Calculations on orthorhombic KPO2F2 (Pnma) with r2SCAN yield a bulk modulus K of 20 GPa. With r²SCAN+U, we obtain for orthorhombic Fe3O4 (Cmcm) a bulk modulus K of 197 GPa. In the lab, Fe3O4 (cubic inverse spinel, Fd-3m) shows a bulk modulus of 181 GPa (300 K, X-ray diffraction in diamond anvil cell). With r2SCAN, we obtain for tetragonal Nb2LaNaO7 (I-4m2) a bulk modulus K of 88 GPa. Calculations on orthorhombic Ir5Co (Cmmm) with r2SCAN yield a bulk modulus K of 336 GPa.